Relaxed structures from a DFT study of Br on O's site in WO3 (P21/c)

They can include metastable forms and reference structures, such as a clean host or a free molecule. Learned potentials proposed many of the starting structures, and made any amorphous part.

A periodic cell (BrO47W16, charge +3), relaxed in r2SCAN with forces of up to 0.26 eV/Å left:
64
Lattice="0 -10.3897 0 10.5708 0 0.0118 5.0934 -5.1948 7.7434" pbc="T T T"
O 3.719 -6.895 0.095
O 6.738 -3.41 0.115
O 9.219 -1.51 0.138
O 2.623 -10.458 1.357
W 1.488 -9.083 1.528
O 5.163 -10.259 1.57
W 6.488 -9.039 1.64
O 5.054 -5.021 1.632
O 10.337 -5.023 1.59
W 1.146 -3.853 1.644
O 7.748 -5.365 1.669
O 7.85 -10.45 1.785
O 2.436 -5.321 1.794
W 6.549 -4.097 1.954
O 5.393 -7.57 2.073
O 10.799 -7.612 2.137
O 2.743 -2.709 2.141
O 10.68 -2.375 2.139
W 4.001 -1.417 2.104
O 10.655 -10.176 2.218
O 8.069 -7.926 2.188
W 9.304 -6.615 2.185
W 3.816 -6.473 2.228
O 5.48 -2.448 2.189
W 9.066 -11.731 2.308
O 2.752 -8.015 2.387
O 8.027 -2.787 2.379
O 3.947 -11.338 3.793
O 6.402 -9.356 3.801
O 6.457 -4.405 3.831
O 11.649 -4.188 3.809
Br 11.818 -10.42 3.937
O 9.229 -6.155 3.88
O 3.946 -6.118 3.928
O 9.144 -11.357 4.025
O 12.908 -12.843 5.432
O 4.952 -13.183 5.495
O 7.598 -12.86 5.46
W 6.402 -8.96 5.504
O 10.229 -8.044 5.487
O 7.616 -7.608 5.485
W 11.68 -3.792 5.514
O 4.899 -7.919 5.602
O 12.873 -7.608 5.629
W 6.526 -3.86 5.572
O 10.201 -13.115 5.657
O 12.979 -10.306 5.66
W 14.448 -11.735 5.967
O 5.17 -10.493 6.016
O 7.791 -10.272 6.044
W 9.139 -6.455 6.021
O 13.191 -5.029 6.011
W 11.714 -8.865 6.103
O 10.598 -5.384 6.053
O 7.932 -5.036 6.07
W 9.071 -11.559 6.183
W 14.42 -6.344 6.161
O 5.333 -5.322 6.178
O 10.473 -10.477 6.466
O 6.372 -13.819 7.601
O 11.76 -13.925 7.672
O 14.283 -11.998 7.687
O 6.408 -8.731 7.677
O 9.127 -6.932 7.703

A periodic cell (BrO119W40, charge +3), relaxed in r2SCAN:
160
Lattice="5.0934 -10.3897 7.7434 -10.3788 -5.1948 -7.7494 5.4774 -10.3897 -7.7316" pbc="T T T"
O -4.85 -15.338 -13.159
O -0.976 -16.6 -11.63
Br -3.673 -15.58 -11.531
O -6.252 -11.357 -11.548
O -2.589 -18.052 -9.989
W 1.53 -14.179 -9.925
O -5.29 -13.234 -9.892
O 0.005 -13.156 -9.915
O -2.626 -12.806 -9.884
O 0.034 -18.382 -9.835
O -2.47 -15.482 -9.786
W -1.018 -16.935 -9.48
W -1.097 -21.959 -9.379
O -2.279 -20.606 -9.397
O 0.306 -15.712 -9.415
W -3.784 -14.058 -9.365
W -6.382 -11.559 -9.398
W -1.032 -11.577 -9.369
O -4.841 -10.596 -9.405
O -7.54 -10.186 -9.422
O -2.241 -10.224 -9.449
O 0.463 -10.571 -9.344
O -4.966 -15.727 -9.057
O 1.564 -19.182 -7.79
O -1.266 -17.13 -7.751
O 1.5 -13.964 -7.768
O -3.733 -8.774 -7.804
O -1.131 -22.432 -7.688
O -6.437 -12.002 -7.695
O -1.145 -12.03 -7.672
O -6.402 -6.886 -7.738
O -3.695 -13.795 -7.613
O 4.215 -11.899 -7.604
O -7.862 -5.314 -6.321
W 1.682 -24.616 -6.159
O -0.073 -20.579 -6.093
W 1.455 -19.59 -6.086
O -0.12 -15.386 -6.101
O 5.186 -15.397 -6.076
W 1.402 -14.414 -6.073
O -5.323 -10.191 -6.084
O 0.027 -10.234 -6.072
W -3.777 -9.173 -6.102
W 1.462 -9.14 -6.059
O 2.603 -21.003 -6.032
O 2.586 -15.781 -6.029
O -2.72 -15.749 -6.012
O -2.619 -10.562 -6.044
O 2.772 -10.479 -6.002
W -3.898 -14.422 -5.75
O 0.399 -23.184 -5.555
O 0.34 -17.98 -5.63
W -1.171 -16.992 -5.552
O -7.654 -7.937 -5.575
O -4.914 -7.61 -5.618
O 0.361 -7.605 -5.554
W -6.423 -6.622 -5.616
O 2.993 -23.563 -5.499
W -1.122 -22.172 -5.509
O -2.349 -18.358 -5.547
O 2.946 -18.385 -5.521
W 4.106 -16.99 -5.506
O 2.938 -13.179 -5.502
O -4.957 -12.776 -5.499
O 0.367 -12.808 -5.539
O 5.61 -12.787 -5.528
W -1.146 -11.799 -5.501
W -6.44 -11.668 -5.528
O -2.327 -7.974 -5.521
O 2.968 -7.941 -5.492
W -1.157 -6.568 -5.512
O -2.329 -13.158 -5.438
W 4.046 -11.801 -5.435
O 1.373 -19.823 -3.938
O -3.912 -14.704 -3.89
O 1.372 -14.642 -3.91
O 6.596 -14.624 -3.894
O -3.911 -9.436 -3.921
O 1.392 -9.425 -3.894
O -3.923 -4.219 -3.893
O 4.111 -21.717 -3.8
O -1.214 -16.561 -3.848
O 4.065 -16.556 -3.806
O -6.503 -11.297 -3.822
O -1.149 -11.343 -3.804
O -1.189 -6.164 -3.811
O 4.006 -11.433 -3.711
W 1.338 -19.403 -2.233
W 6.654 -19.381 -2.191
O -0.181 -18.399 -2.204
O 5.112 -18.394 -2.151
O -2.806 -17.993 -2.221
O 2.506 -18.015 -2.213
O 7.804 -17.991 -2.21
W 1.386 -14.255 -2.197
W 6.578 -14.208 -2.189
O -5.463 -13.183 -2.228
O -2.787 -12.813 -2.231
O 2.471 -12.829 -2.161
W -3.816 -9.097 -2.205
W 1.358 -8.978 -2.199
O -2.774 -7.629 -2.232
O 2.51 -7.59 -2.21
W 1.311 -3.788 -2.202
W -3.955 -14.163 -2.136
O -0.195 -13.224 -2.148
O 5.096 -13.148 -2.096
O -0.185 -8.001 -2.148
O -0.211 -2.789 -2.14
O -2.774 -2.408 -2.138
O 8.141 -20.588 -1.654
W -1.274 -16.806 -1.687
O -5.027 -15.769 -1.666
O 0.234 -15.8 -1.672
O -2.445 -15.402 -1.665
O 2.834 -15.432 -1.68
W -1.165 -11.676 -1.658
O -5.056 -10.579 -1.667
O -2.428 -10.251 -1.743
O -2.499 -5.055 -1.687
W 4.019 -16.842 -1.642
O 5.506 -15.789 -1.638
O 0.244 -10.578 -1.612
O 2.789 -10.223 -1.639
W -1.273 -6.41 -1.64
O 0.222 -5.383 -1.645
W 3.976 -11.6 -1.537
O -4.045 -13.838 -0.12
O 6.65 -19.122 -0.017
O 1.334 -13.968 -0.023
O 6.606 -13.961 -0.025
O 1.349 -8.718 -0.018
O 1.287 -3.555 -0.039
O 3.934 -17.243 0.062
O 3.81 -12.098 0.139
O -1.345 -12.03 0.052
O -1.361 -6.838 0.058
O 2.423 -15.772 1.719
O 7.72 -15.758 1.722
O -0.26 -15.39 1.653
O 5.016 -15.404 1.673
W 1.245 -14.393 1.675
W 6.541 -14.395 1.674
O 2.408 -10.559 1.722
O 4.995 -10.173 1.696
O -0.258 -10.143 1.701
W 1.361 -9.09 1.69
O 2.415 -5.336 1.725
W 1.188 -3.963 1.664
O 0.155 -12.774 2.177
O 5.423 -12.79 2.19
W -1.238 -11.619 2.211
O 2.77 -7.939 2.22
O 0.156 -7.586 2.202
O 2.726 -13.189 2.314
W 3.889 -11.828 2.261
O 6.441 -14.611 3.841
O 1.196 -9.428 3.843
O 3.891 -11.344 3.953
W 3.835 -11.583 6.135

A periodic cell (BrO47W16, charge +3), relaxed in r2SCAN with forces of up to 0.31 eV/Å left:
64
Lattice="0 -10.3897 0 10.5708 0 0.0118 5.0934 -5.1948 7.7434" pbc="T T T"
O 3.909 -6.753 0.058
O 6.454 -3.597 0.13
O 9.32 -1.453 0.135
O 2.4 -10.662 1.415
W 1.32 -9.252 1.504
O 7.673 -5.488 1.628
O 4.981 -10.245 1.739
W 6.359 -9.059 1.68
O 2.32 -5.441 1.734
W 11.642 -3.88 1.673
O 7.658 -10.595 1.786
O 10.355 -10.168 1.83
O 10.251 -5.053 1.754
O 5.001 -4.962 1.848
W 6.702 -4.069 2.004
O 2.789 -2.904 1.954
O 8.064 -8.056 2.054
O 5.359 -7.577 2.117
O 10.694 -2.382 2.147
W 3.975 -1.548 2.092
W 9.094 -11.615 2.215
O 2.763 -8.09 2.177
W 9.28 -6.721 2.184
W 3.834 -6.332 2.19
O 8.1 -2.872 2.185
O 5.51 -2.454 2.245
O 10.786 -7.694 2.263
O 3.774 -11.622 3.808
O 6.459 -9.283 3.821
O 11.799 -4.111 3.817
O 9.118 -11.375 3.944
Br 2.753 -9.127 3.877
O 9.069 -6.275 3.876
O 3.771 -6.194 3.943
O 6.603 -4.386 3.862
O 10.234 -8.065 5.436
O 4.926 -13.245 5.499
O 7.574 -12.79 5.521
W 6.383 -8.952 5.541
W 11.676 -3.772 5.533
O 10.138 -13.187 5.587
O 4.855 -7.934 5.605
O 7.575 -7.578 5.641
W 6.545 -3.849 5.606
O 12.802 -12.725 5.651
O 13.193 -10.116 5.723
O 5.252 -10.579 5.867
O 10.654 -5.432 5.908
W 14.458 -11.755 5.972
O 7.886 -10.207 6.029
O 12.762 -7.438 6.026
W 9.154 -6.447 6.004
W 9.103 -11.55 6.093
O 10.63 -10.562 6.051
W 11.696 -8.879 6.115
O 5.405 -5.365 6.085
O 8.01 -4.983 6.098
O 13.278 -4.899 6.056
W 14.413 -6.301 6.157
O 6.341 -13.859 7.599
O 11.563 -14.039 7.689
O 14.419 -11.974 7.714
O 6.241 -8.855 7.666
O 9.241 -6.876 7.703

A periodic cell (BrO119W40, charge +3), relaxed in r2SCAN with forces of up to 0.12 eV/Å left:
160
Lattice="5.0934 -10.3897 7.7434 -10.3788 -5.1948 -7.7494 5.4774 -10.3897 -7.7316" pbc="T T T"
W -3.667 -14.412 -13.944
Br -2.157 -14.239 -11.655
O -1.041 -16.752 -11.648
O -6.325 -11.363 -11.59
O -5.231 -13.204 -10.019
O -2.657 -17.941 -9.928
W 1.51 -14.146 -9.943
O -0.024 -13.147 -9.891
O 0.009 -18.398 -9.833
O -2.292 -15.27 -9.776
W -1.014 -16.919 -9.509
O -4.821 -15.745 -9.511
O 0.369 -15.749 -9.529
O -2.674 -12.623 -9.484
O -4.781 -10.587 -9.497
O -2.136 -10.085 -9.453
W -1.092 -21.913 -9.408
O -2.219 -20.518 -9.406
W -3.775 -14.043 -9.367
W -6.337 -11.536 -9.442
W -1.014 -11.495 -9.361
O -7.486 -10.159 -9.446
O 1.522 -19.199 -7.804
O -1.217 -17.063 -7.766
O 1.464 -13.992 -7.797
O -3.74 -8.786 -7.83
O -6.374 -6.827 -7.762
O -1.068 -22.375 -7.71
O -6.329 -11.958 -7.732
O 4.199 -11.953 -7.691
O -3.973 -13.93 -7.62
O -0.974 -11.853 -7.642
O -8.051 -5.448 -6.254
O 2.577 -21.032 -6.075
W 1.458 -19.594 -6.094
O 2.543 -15.814 -6.054
O 5.148 -15.365 -6.064
W 1.431 -14.399 -6.089
O -2.687 -10.603 -6.062
O 2.591 -10.591 -6.06
W 1.454 -9.182 -6.071
W -3.706 -9.128 -6.114
O -5.453 -4.98 -6.052
O -0.079 -20.576 -6.046
O -2.76 -15.784 -6.038
O -0.14 -15.339 -6.046
O -5.359 -10.112 -6.047
O -0.094 -10.134 -5.95
O 5.195 -10.149 -5.934
W -3.881 -14.434 -5.731
O -7.599 -8.047 -5.7
O -4.887 -7.574 -5.656
W -6.437 -6.672 -5.656
O 2.946 -23.641 -5.593
O -2.322 -18.36 -5.638
O 2.973 -18.405 -5.597
O 0.357 -17.962 -5.636
W -1.145 -16.967 -5.584
O -2.306 -13.178 -5.611
O 2.974 -13.216 -5.609
O 5.651 -12.769 -5.567
W -6.353 -11.601 -5.56
O -2.29 -7.982 -5.612
O 2.968 -7.971 -5.594
O 0.363 -7.552 -5.557
W -1.112 -6.516 -5.55
O 0.375 -23.226 -5.499
W -1.131 -22.187 -5.544
W 4.119 -16.99 -5.546
O 0.387 -12.772 -5.537
O -4.923 -12.726 -5.459
W -1.131 -11.788 -5.522
W 4.1 -11.811 -5.533
O 1.435 -19.77 -3.958
O -1.248 -16.574 -3.87
O -3.813 -14.654 -3.88
O 1.428 -14.58 -3.918
O 6.689 -14.58 -3.936
O -6.554 -11.281 -3.851
O -3.869 -9.372 -3.94
O 1.447 -9.361 -3.909
O -3.918 -4.15 -3.926
O 4.009 -21.786 -3.82
O 4.044 -16.566 -3.843
O -1.232 -11.406 -3.805
O 4.015 -11.411 -3.824
O -1.232 -6.15 -3.842
W 1.353 -19.353 -2.25
O -5.477 -13.17 -2.273
W 6.666 -19.342 -2.21
O -0.174 -18.384 -2.229
O 5.115 -18.375 -2.197
O -2.797 -17.965 -2.208
O 2.492 -17.935 -2.2
W 1.401 -14.214 -2.204
W 6.584 -14.17 -2.23
O -0.192 -13.205 -2.162
O 5.063 -13.188 -2.195
O -2.807 -12.769 -2.158
W -3.809 -9.068 -2.216
W 1.357 -8.938 -2.209
O -0.183 -7.976 -2.196
O -2.792 -7.579 -2.204
O 2.526 -7.564 -2.161
W 1.327 -3.77 -2.236
O -0.195 -2.783 -2.216
O 7.793 -17.92 -2.148
W -3.971 -14.13 -2.126
O 2.479 -12.765 -2.138
O -2.808 -2.368 -2.146
O 5.633 -20.958 -1.754
O 0.267 -15.793 -1.758
O -5.008 -10.591 -1.751
O -2.388 -10.192 -1.754
O 8.194 -20.53 -1.679
W -1.271 -16.761 -1.72
W 4.036 -16.799 -1.681
O -5.004 -15.779 -1.736
O 5.558 -15.785 -1.719
O -2.415 -15.358 -1.665
O 2.885 -15.363 -1.698
W -1.161 -11.647 -1.677
W 4.023 -11.551 -1.674
O 0.279 -10.577 -1.682
O 2.865 -10.168 -1.686
W -1.274 -6.362 -1.677
O 0.254 -5.379 -1.726
O -2.461 -4.991 -1.71
O 1.262 -14.008 -0.051
O 6.561 -13.96 -0.06
O -4.103 -13.869 -0.137
O 1.253 -3.589 -0.086
O 6.565 -19.167 -0.04
O 3.976 -17.184 0.028
O -1.316 -11.981 0.049
O 4.016 -11.931 0.043
O 1.313 -8.738 -0.047
O -1.319 -6.788 0.025
W 6.565 -14.365 1.645
O 2.369 -5.41 1.648
W 1.21 -4.007 1.618
O 2.349 -15.798 1.701
O 7.691 -15.771 1.666
O 4.983 -15.344 1.683
W 1.191 -14.415 1.657
O 2.386 -10.586 1.663
W 1.44 -9.044 1.676
O -0.259 -10.105 1.793
O 4.957 -10.129 1.83
O 2.735 -13.208 2.139
O 2.837 -7.95 2.099
O 0.126 -12.771 2.156
O 5.429 -12.769 2.167
W 3.88 -11.832 2.202
W -1.231 -11.569 2.172
O 0.176 -7.563 2.173
O 6.503 -14.586 3.803
O 1.297 -9.335 3.811
O 3.81 -11.405 3.91
W 3.831 -11.566 6.068

A periodic cell (BrO47W16, charge +2, atomic moments summing to 0.8 μB), relaxed in r2SCAN with forces of up to 0.24 eV/Å left:
64
Lattice="0 -10.3897 0 10.5708 0 0.0118 5.0934 -5.1948 7.7434" pbc="T T T"
O 3.776 -6.932 0.046
O 9.344 -6.861 0.014
O 9.168 -1.655 0.019
O 4.05 -1.644 0.005
O 6.67 -3.322 0.136
O 10.367 -10.181 1.371
O 2.498 -10.463 1.488
W 1.176 -9.071 1.471
O 5.112 -10.235 1.612
W 6.568 -9.159 1.6
O 5.058 -5.035 1.635
O 10.383 -5.029 1.643
W 1.294 -3.98 1.601
O 7.787 -10.518 1.669
O 2.487 -5.359 1.7
O 7.768 -5.272 1.667
W 6.423 -3.976 1.961
O 10.749 -2.37 2.036
W 9.214 -11.792 2.112
W 3.845 -11.664 2.128
O 8.034 -7.91 2.142
O 5.417 -7.605 2.066
O 2.752 -2.717 2.128
O 10.734 -7.639 2.16
W 3.864 -6.665 2.217
W 9.166 -6.505 2.171
O 2.707 -8.026 2.332
O 5.419 -2.425 2.262
O 8.07 -2.72 2.389
O 3.794 -11.241 3.833
O 9.4 -11.17 3.827
O 6.494 -9.365 3.757
O 6.493 -4.378 3.83
O 11.773 -4.151 3.771
Br 11.648 -10.272 3.92
O 3.964 -6.179 3.904
O 9.157 -6.14 3.88
O 4.976 -13.149 5.424
O 7.675 -12.829 5.357
O 12.952 -12.801 5.514
W 6.49 -9.008 5.471
O 7.65 -7.614 5.509
O 12.893 -7.647 5.55
W 11.773 -3.802 5.488
W 6.481 -3.737 5.547
O 10.269 -13.095 5.558
O 4.958 -7.961 5.558
O 10.242 -8.026 5.573
O 7.922 -10.279 5.941
O 13.225 -5.056 5.946
O 5.325 -10.559 5.97
O 10.613 -5.348 5.977
W 9.167 -11.606 6.147
W 14.411 -11.586 6.073
W 11.738 -8.867 6.111
W 9.118 -6.381 6.052
W 14.481 -6.392 6.06
O 7.931 -5.021 6.095
O 13.217 -10.212 6.221
O 5.341 -5.321 6.164
O 10.56 -10.525 6.481
O 11.746 -13.979 7.632
O 6.468 -13.715 7.551
O 6.469 -8.819 7.631

A periodic cell (BrO119W40, charge +2, atomic moments summing to 0.8 μB), relaxed in r2SCAN:
160
Lattice="5.0934 -10.3897 7.7434 -10.3788 -5.1948 -7.7494 5.4774 -10.3897 -7.7316" pbc="T T T"
O -1.053 -16.476 -11.594
O -6.262 -11.402 -11.556
Br -3.773 -15.499 -11.543
W 1.556 -14.187 -9.961
O 0.03 -18.369 -9.932
O -2.561 -17.976 -9.915
O 0.017 -13.191 -9.904
O -2.599 -12.838 -9.923
O -5.245 -13.241 -9.849
W -1.073 -21.957 -9.406
O -2.24 -20.578 -9.419
W -1.032 -16.815 -9.363
O 0.451 -15.776 -9.398
W -3.734 -14.094 -9.357
W -6.36 -11.575 -9.399
W -1.028 -11.592 -9.39
O -4.832 -10.592 -9.429
O 0.459 -10.578 -9.382
O -7.513 -10.199 -9.439
O -2.235 -10.233 -9.442
O -2.227 -15.403 -9.253
O -4.9 -15.754 -9.06
O 1.508 -19.151 -7.781
O 1.549 -13.928 -7.779
O -3.775 -8.767 -7.79
O -1.11 -22.413 -7.706
O -1.08 -17.259 -7.668
O -6.408 -12.001 -7.69
O -1.148 -12.03 -7.689
O 4.089 -12.035 -7.697
O -6.382 -6.844 -7.718
O -3.719 -13.749 -7.601
O 5.242 -10.167 -6.285
O -7.911 -5.307 -6.261
W 1.451 -24.728 -6.245
O 2.632 -20.967 -6.057
O -0.041 -20.6 -6.052
W 1.465 -19.578 -6.077
O -2.668 -15.745 -6.064
O -0.07 -15.38 -6.104
W 1.429 -14.368 -6.083
O -2.662 -10.571 -6.051
O -5.343 -10.191 -6.062
O -0.063 -10.18 -6.091
W -3.832 -9.188 -6.085
W 1.422 -9.147 -6.083
O 2.626 -15.731 -6.033
O 5.223 -15.364 -6.045
O 2.627 -10.536 -6.036
W -3.856 -14.432 -5.772
O 0.371 -23.237 -5.551
O 2.961 -18.352 -5.552
O 0.371 -12.769 -5.569
O 5.637 -12.735 -5.619
W 4.099 -11.752 -5.59
O -2.327 -7.962 -5.552
O -7.637 -7.907 -5.568
O 0.365 -7.575 -5.564
W -6.43 -6.563 -5.569
O 2.922 -23.583 -5.507
W -1.15 -22.177 -5.525
O -2.326 -18.337 -5.526
O 0.377 -17.986 -5.522
W -1.129 -16.989 -5.524
W 4.122 -16.96 -5.524
O 2.966 -13.125 -5.473
O -4.941 -12.791 -5.478
W -6.464 -11.767 -5.522
W -1.158 -11.771 -5.515
O 2.962 -7.96 -5.538
O -4.936 -7.58 -5.547
W -1.172 -6.571 -5.529
O -2.314 -13.162 -5.435
O 1.422 -19.813 -3.918
O -3.903 -14.742 -3.907
O 1.38 -14.605 -3.93
O 6.673 -14.541 -3.905
O 4.219 -11.216 -3.857
O -3.877 -9.407 -3.926
O 1.379 -9.409 -3.911
O -3.926 -4.238 -3.927
O 4.076 -21.778 -3.814
O 4.079 -16.551 -3.817
O -1.2 -16.514 -3.833
O -6.518 -11.329 -3.821
O -1.156 -11.311 -3.821
O -1.203 -6.161 -3.823
O -2.755 -12.814 -2.317
O 2.538 -12.792 -2.255
W 1.365 -19.39 -2.214
W 6.642 -19.362 -2.202
O -0.157 -18.373 -2.204
O 5.12 -18.365 -2.163
O -2.761 -17.99 -2.211
O 2.528 -18.002 -2.183
O 7.809 -17.984 -2.202
W -3.922 -14.159 -2.158
W 1.367 -14.179 -2.226
W 6.634 -14.165 -2.191
O -5.437 -13.18 -2.243
O -0.16 -13.174 -2.179
W -3.913 -8.996 -2.221
W 1.357 -8.985 -2.208
O -0.166 -7.983 -2.162
O -2.76 -7.607 -2.193
O 2.529 -7.607 -2.196
W 1.345 -3.777 -2.212
O -0.172 -2.774 -2.181
O -2.77 -2.402 -2.248
O 5.133 -13.116 -2.147
O 8.138 -20.586 -1.687
W -1.236 -16.788 -1.672
W 4.029 -16.777 -1.657
O 0.26 -15.758 -1.672
O 5.537 -15.746 -1.684
O -2.436 -15.402 -1.678
O 2.852 -15.392 -1.698
W -1.23 -11.588 -1.664
O -5.03 -10.578 -1.691
O -2.438 -10.224 -1.703
O 2.837 -10.22 -1.691
W -1.246 -6.387 -1.659
O 0.265 -5.379 -1.68
O -2.428 -5.004 -1.709
O -5.04 -15.752 -1.619
W 4.008 -11.599 -1.565
O 0.257 -10.574 -1.628
O -3.922 -13.765 -0.178
O 1.324 -3.561 -0.06
O 6.618 -19.128 -0.044
O 3.968 -17.186 0.049
O 6.623 -13.952 -0.028
O 1.37 -13.916 -0.049
O -1.368 -12.051 0.027
O 1.33 -8.764 -0.035
O -1.324 -6.789 0.049
O 3.817 -12.09 0.103
O -0.245 -15.379 1.616
W 1.255 -14.365 1.646
W 1.25 -3.96 1.65
O 2.44 -15.743 1.692
O 7.741 -15.748 1.724
O 5.042 -15.383 1.681
W 6.545 -14.373 1.677
O 2.433 -10.554 1.73
O -0.261 -10.214 1.671
O 5.036 -10.186 1.659
W 1.234 -9.178 1.668
O 2.434 -5.332 1.706
O 0.151 -12.794 2.159
O 5.434 -12.777 2.165
W -1.373 -11.797 2.212
W 3.895 -11.796 2.24
O 2.752 -7.952 2.205
O 0.162 -7.587 2.174
O 2.744 -13.171 2.301
O 6.485 -14.595 3.827
O 1.185 -9.411 3.829
O 3.931 -11.316 3.934
W 3.83 -11.577 6.076

A periodic cell (BrO47W16, charge +2, atomic moments summing to 0.8 μB), relaxed in r2SCAN with forces of up to 0.26 eV/Å left:
64
Lattice="0 -10.3897 0 10.5708 0 0.0118 5.0934 -5.1948 7.7434" pbc="T T T"
O 9.472 -6.983 0.05
O 3.849 -6.865 0.036
O 4.152 -1.726 0.015
O 9.209 -1.62 0.038
O 6.602 -3.409 0.161
O 2.501 -10.595 1.329
W 1.464 -9.153 1.497
O 10.38 -10.207 1.603
W 6.389 -9.022 1.649
O 7.771 -5.45 1.63
W 1.09 -3.846 1.646
O 7.664 -10.576 1.682
O 5.036 -10.247 1.679
O 2.401 -5.347 1.7
O 10.338 -5.113 1.724
O 5.082 -5.019 1.731
W 6.745 -4.061 2.005
W 9.133 -11.51 2.138
O 2.767 -8.02 2.142
O 8.057 -8.031 2.094
O 5.381 -7.592 2.114
O 2.718 -2.768 2.063
O 10.627 -2.431 2.124
W 3.981 -1.462 2.123
W 9.327 -6.729 2.203
W 3.83 -6.353 2.161
O 10.783 -7.775 2.305
O 8.047 -2.8 2.278
O 5.415 -2.469 2.354
O 3.714 -11.317 3.847
O 6.496 -9.359 3.787
O 6.561 -4.436 3.848
O 11.8 -4.148 3.807
O 9.194 -11.228 3.876
Br 11.96 -10.378 3.914
O 9.154 -6.305 3.902
O 3.829 -6.148 3.899
O 4.982 -13.25 5.448
O 7.646 -12.85 5.422
O 10.216 -13.126 5.521
W 6.41 -9.001 5.501
O 10.307 -8.123 5.539
O 4.914 -7.953 5.513
W 11.708 -3.796 5.522
O 12.914 -12.803 5.62
O 12.892 -7.665 5.598
O 7.638 -7.648 5.605
W 6.69 -3.951 5.618
O 5.311 -10.601 5.95
O 7.879 -10.251 6.019
W 9.31 -6.674 6.013
O 10.623 -5.416 5.957
O 7.994 -5.087 6.047
O 13.197 -5.03 6.022
W 4.007 -11.86 6.057
W 9.115 -11.575 6.104
W 14.423 -6.372 6.08
O 5.341 -5.367 6.139
W 11.961 -9.067 6.187
O 10.582 -10.557 6.328
O 13.284 -10.257 6.368
O 6.437 -13.802 7.561
O 11.601 -13.97 7.66
O 6.285 -8.8 7.658

A periodic cell (BrO47W16, charge +2, atomic moments summing to 0.8 μB), relaxed in r2SCAN with forces of up to 0.21 eV/Å left:
64
Lattice="0 -10.3897 0 10.5708 0 0.0118 5.0934 -5.1948 7.7434" pbc="T T T"
O 8.966 -6.512 0.046
O 9.137 -1.639 0.049
O 3.761 -6.873 0.093
O 3.605 -1.238 0.052
O 7.111 -3.715 0.19
O 10.372 -10.194 1.328
W 1.258 -9.204 1.512
O 5.027 -5.024 1.6
O 7.724 -10.478 1.734
O 5.023 -10.153 1.686
W 6.415 -9.003 1.677
O 10.762 -7.546 1.679
O 10.28 -4.937 1.698
W 1.141 -3.822 1.656
O 2.395 -5.32 1.763
O 5.449 -2.362 1.782
W 6.429 -4.048 2.009
W 9.053 -11.699 2.101
O 2.388 -10.507 2.067
O 5.374 -7.524 2.138
O 10.73 -2.302 2.066
W 3.932 -11.768 2.187
O 8.068 -7.937 2.167
W 9.262 -6.58 2.183
W 3.7 -6.537 2.242
O 7.691 -5.332 2.172
O 2.78 -2.764 2.165
O 2.643 -7.967 2.384
O 8.027 -2.701 2.428
O 6.454 -9.36 3.817
O 11.702 -4.146 3.831
O 6.061 -3.977 3.845
O 4.142 -11.596 3.92
O 9.352 -11.226 3.859
Br 10.66 -9.243 3.923
O 9.528 -6.476 3.923
O 3.865 -6.105 3.944
O 7.592 -12.732 5.417
O 12.901 -12.79 5.528
W 6.435 -8.959 5.524
O 7.65 -7.607 5.518
O 7.938 -5.02 5.529
W 11.703 -3.753 5.537
O 10.171 -13.114 5.592
O 4.912 -7.932 5.561
O 12.82 -7.583 5.599
W 6.615 -3.808 5.607
O 13.183 -10.222 5.671
O 4.953 -13.198 5.999
O 7.93 -10.208 6.01
O 13.193 -4.995 6.038
W 14.487 -11.696 6.085
O 5.284 -10.515 6.08
W 9.195 -6.491 6.115
W 14.426 -6.33 6.081
O 10.557 -5.304 6.105
W 9.136 -11.561 6.18
W 11.942 -9.018 6.164
O 5.342 -5.353 6.158
O 10.243 -7.973 6.277
O 10.618 -10.581 6.431
O 6.897 -14.123 7.587
O 11.667 -13.895 7.703
O 6.412 -8.747 7.676
